Within r2SCAN meta-GGA, orthorhombic Pd4Ag2AlGa (#47) (superlattice, 2/2 stacking) is found to have a volume per atom of 15.1 A^3/atom. cubic MgVIrZn (#216) was studied in HSE06 hybrid DFT, where its hole effective mass (harmonic mean over directions) equals 0.643 m₀. cubic MoMnFeGa (#216) was studied in DFT (PBEsol), where its formation enthalpy equals -0.14 eV per atom. Within r²SCAN+rVV10, rhombohedral Ta2Rh2Cu2Ni3Pt3 (#160) (superlattice, 2/2 stacking) is found to have a near-Fermi-level density of states (DOS, window half-width ≈ 0.4 eV) of 0.892 states/eV per atom. orthorhombic YZn2AlGa (#28) (superlattice, 2/2 stacking) was studied in r2SCAN meta-GGA, where its near-Fermi-level density of states (DOS, window half-width ≈ 0.4 eV) equals 0.233 states/eV per atom. Within HSE06 hybrid DFT, tetragonal TaTiSi (#125) (superlattice, 2/2 stacking) is found to have a near-Fermi-level density of states (DOS, window half-width ≈ 0.4 eV) of 0.421 states/eV per atom. trigonal Ga4TeSeS2 (#156) (superlattice, 1/1 stacking) was studied in MN12-SX, where its calculated E_g equals 1.25 eV. Within r2SCAN meta-GGA, orthorhombic ScCo2AlGa (#65) (superlattice, 1/1 stacking) is found to have a formation enthalpy of -0.26 eV per atom. Mo2Pd3Au3 (Pmmm) (1 + 1 superlattice) was studied in DFT (PBEsol), where its near-Fermi-level density of states (DOS, window half-width ≈ 0.4 eV) equals 1.083 states/eV per atom. tetragonal Cr4AsP (#129) (superlattice, 2/2 stacking) was studied in r2SCAN meta-GGA (remark: not the ground state; doubtful), where its compression modulus equals 86 GPa. Li2MnBr2Cl2 (Pmm2) (2 + 2 superlattice) was studied in WC, where its volume per atom equals 21.1 A^3/atom. Measurements on Ni2In3 (P-3m1) find a volume of 17.65 Å³/atom (diffraction). trigonal Ni2In3 (#164) was studied in HSE06 hybrid DFT, where its volume per atom equals 17.6 A^3/atom. Within r2SCAN meta-GGA, BaMg2AuCd (I4mm) is found to have a calculated E_g of 0.00 eV. Au4In4BiSb (P-3m1) (1 + 1 superlattice) was studied in DFT (PBEsol), where its near-Fermi-level density of states (DOS, window half-width ≈ 0.4 eV) equals 0.406 states/eV per atom. tetragonal AgIn3Sb2Se2 (#115) was studied in DFT (PBEsol), where its formation enthalpy equals -0.19 eV per atom. tetragonal BaSrHgSn (#123) (superlattice, 2/2 stacking) was studied in DFT (PBEsol), where its volume per atom equals 33.5 A^3/atom. hexagonal YLuNi4Sb2 (#187) (superlattice, 1/1 stacking) was studied in PET-OMat-S (machine-learned potential), where its VRH shear modulus G equals 49.61 GPa, its aggregate Young's modulus Y (VRH) equals 130.0 GPa, its frequency of the highest optical mode at Γ in the computed cell equals 205.9 cm-1, its ν_H equals 0.310, its polycrystalline longitudinal sound velocity equals 4.499 km/s and its v_t (polycrystal) equals 2.361 km/s. orthorhombic VPdPt (#59) (superlattice, 2/2 stacking) was studied in r2SCAN meta-GGA, where its Debye temperature from elastic wave velocities equals 371.0 K. Within rVV10, a two-dimensional crystal of GaAlSeS (bilayer, one layer rotated by 180°, Se directly above S) is found to have a binding energy per unit area between the two layers of 0.204 J/m2. L12 TiPt3 (Pm-3m) was studied in PET-OMat-S (machine-learned potential), where its formation enthalpy equals -0.86 eV per atom. Within PET-OMat-S (machine-learned potential), monoclinic Hf2TaWSi2 (#11) (superlattice, 4/4 stacking) is found to have a compression modulus of 181 GPa. Experimentally, V3Pd (Pm-3n) has a band gap of 0 eV (A15, a metal, no gap). A15 V3Pd was studied in HSE12, where its calculated E_g equals 0.00 eV. orthorhombic Zr3GaN (#63) was studied in r2SCAN meta-GGA, where its a-axis lattice constant equals 3.398 angstrom, its cell length b equals 11.41 angstrom, its c-axis length equals 8.850 angstrom, its density equals 6.915 g/cm³, its average nearest-neighbor distance equals 2.384 angstrom and its mean interatomic distance between nitrogen and its 6 nearest neighbouring atoms equals 2.278 angstrom. Within r2SCAN meta-GGA, tetragonal Y2TaNbO8 (#82) (superlattice, 1/1 stacking) is found to have a formation enthalpy of -3.55 eV per atom. trigonal AgHgAlGaO4 (#156) (superlattice, 1/1 stacking) was studied in r2SCAN meta-GGA, where its formation enthalpy equals -1.75 eV per atom. tetragonal LiPdCu6 (#129) (superlattice, 2/2 stacking) was studied in DFT (PBEsol), where its volume per atom equals 11.8 A^3/atom. Within r2SCAN meta-GGA, tetragonal Ta6AgAu (#123) (superlattice, 2/2 stacking) is found to have a near-Fermi-level density of states (DOS, window half-width ≈ 0.4 eV) of 0.858 states/eV per atom. tetragonal TiNbAl2 (#123) (superlattice, 2/2 stacking) was studied in r2SCAN meta-GGA, where its density equals 4.938 g/cm³, its average nearest-neighbor distance equals 2.812 angstrom, its a-axis lattice constant equals 2.812 angstrom, its c-axis length equals 16.56 angstrom, its mean interatomic distance between titanium and its 12 nearest neighbouring atoms equals 2.834 angstrom and its mean interatomic distance between niobium and its 12 nearest neighbouring atoms equals 2.868 angstrom. Within r2SCAN meta-GGA, tetragonal Co2PtGa3 (#123) is found to have a near-Fermi-level density of states (DOS, window half-width ≈ 0.4 eV) of 0.361 states/eV per atom. Within DFT-LDA, a two-dimensional crystal of GaTeSiAs (remark: doubtful) is found to have a conduction band minimum below the vacuum level of 4.36 eV. In the lab, CeO2 (Fm-3m) shows a volume of 13.20 Å³/atom (diffraction). Within r²SCAN+D3(BJ)-ATM, ceria (CeO2) is found to have a volume per atom of 13.3 A^3/atom. orthorhombic Ti6SnGeN2 (#38) (superlattice, 1/1 stacking) was studied in HISS+SOC, where its calculated E_g equals 0.00 eV.